Computed values

1. Mn3GeBr8 in R-3m: r2SCAN+U+rVV10 shear modulus G 11.2 GPa, elastic modulus 28.5 GPa, lateral contraction ratio ν 0.28, ρ 4.40 g/cm³, bulk modulus (K) 19.3 GPa, universal anisotropy 2.0
2. Ba₂Sc₂O₅ in No. 62: DFT (r2SCAN) shear modulus G 50.9 GPa, elastic modulus 132 GPa, lateral contraction ratio ν 0.30, ρ 5.03 g/cm³, bulk modulus (K) 108 GPa, universal anisotropy 0.21
3. HoTl in No. 221: DFT (r2SCAN) shear modulus G 19.5 GPa, elastic modulus 53.1 GPa, lateral contraction ratio ν 0.36, ρ 11.6 g/cm³, bulk modulus (K) 62.7 GPa, universal anisotropy 3.2
4. GeS (germanium(II) sulfide) in No. 156: r2SCAN+rVV10 shear modulus G 17.0 GPa, elastic modulus 41.9 GPa, lateral contraction ratio ν 0.23, ρ 3.66 g/cm³, bulk modulus (K) 19.1 GPa, universal anisotropy 3.6; vs experiment: GeS (alpha-SnS type, Pnma): bulk modulus = 40.7 GPa; GeS (amorphous): density = 3.31 g/cm³ (freshly precipitated powder)
5. Ca(OH)₂ (hydrated lime) in No. 15: DFT (r2SCAN) shear modulus G 30.3 GPa, elastic modulus 77.1 GPa, lateral contraction ratio ν 0.27, ρ 2.55 g/cm³, bulk modulus (K) 55.2 GPa, universal anisotropy 0.33; vs experiment: Ca(OH)2 (P-3m1): shear modulus = 21.2 GPa (single crystal, Brillouin scattering), Young's modulus = 51.4 GPa (single crystal, Brillouin scattering); Ca(OH)2 (P-3m1): Poisson's ratio = 0.305; Ca(OH)2 (hexagonal, P-3m1): density = 2240 kg/m³, or 2.24 g/cm³ (298 K); Ca(OH)2 (trigonal portlandite (brucite group), P-3m1): bulk modulus = 39.6 GPa (single crystal, Brillouin spectroscopy)
6. Co₃O₃(PO₄) in No. 160: r2SCAN+U shear modulus G 53.4 GPa, elastic modulus 144 GPa, lateral contraction ratio ν 0.35, ρ 4.34 g/cm³, bulk modulus (K) 154 GPa, universal anisotropy 0.85
7. NiPdSn in P21/m: DFT (r2SCAN) shear modulus G 39.9 GPa, elastic modulus 109 GPa, lateral contraction ratio ν 0.37, ρ 10.1 g/cm³, bulk modulus (K) 135 GPa, universal anisotropy 1.3
8. Cu5Si in Amm2: DFT (r2SCAN) shear modulus G 47.1 GPa, elastic modulus 129 GPa, lateral contraction ratio ν 0.37, ρ 8.25 g/cm³, bulk modulus (K) 161 GPa, universal anisotropy 1.2; vs experiment: Cu5Si (cubic, P4332): density = 7.9 g/cm³
9. K₄PbNp₃O₁₂ in No. 229: DFT (r2SCAN) shear modulus G 45.9 GPa, elastic modulus 120 GPa, lateral contraction ratio ν 0.31, ρ 6.49 g/cm³, bulk modulus (K) 104 GPa, universal anisotropy 1.7
10. C₁₃H₁₃NO₂ in No. 4: r2SCAN+rVV10 shear modulus G 4.9 GPa, elastic modulus 13.0 GPa, lateral contraction ratio ν 0.33, ρ 1.36 g/cm³, bulk modulus (K) 12.0 GPa, universal anisotropy 1.2
11. YAu₃Al₃ in No. 11: DFT (r2SCAN) shear modulus G 40.7 GPa, elastic modulus 108 GPa, lateral contraction ratio ν 0.33, ρ 9.65 g/cm³, bulk modulus (K) 106 GPa, universal anisotropy 0.57
12. Cu₃TaTe₄ (copper tantalum telluride) in No. 215: r2SCAN+rVV10 shear modulus G 25.0 GPa, elastic modulus 61.5 GPa, lateral contraction ratio ν 0.23, ρ 7.12 g/cm³, bulk modulus (K) 38.1 GPa, universal anisotropy 0.01
13. MgH2P2O6·4H2O in P-1: r2SCAN+rVV10 shear modulus G 14.7 GPa, elastic modulus 39.4 GPa, lateral contraction ratio ν 0.34, ρ 2.05 g/cm³, bulk modulus (K) 35.0 GPa, universal anisotropy 4.3
14. Ca₅Pt₂Ga in No. 140: DFT (r2SCAN) shear modulus G 22.7 GPa, elastic modulus 58.1 GPa, lateral contraction ratio ν 0.28, ρ 5.15 g/cm³, bulk modulus (K) 43.4 GPa, universal anisotropy 0.37
15. La₅NbN₆ in No. 12: DFT (r2SCAN) shear modulus G 77.0 GPa, elastic modulus 196 GPa, lateral contraction ratio ν 0.27, ρ 7.29 g/cm³, bulk modulus (K) 145 GPa, universal anisotropy 0.04
16. Y₆Bi₂AsTe₃ in No. 12: r2SCAN+rVV10 shear modulus G 38.6 GPa, elastic modulus 96.5 GPa, lateral contraction ratio ν 0.25, ρ 6.72 g/cm³, bulk modulus (K) 64.5 GPa, universal anisotropy 1.2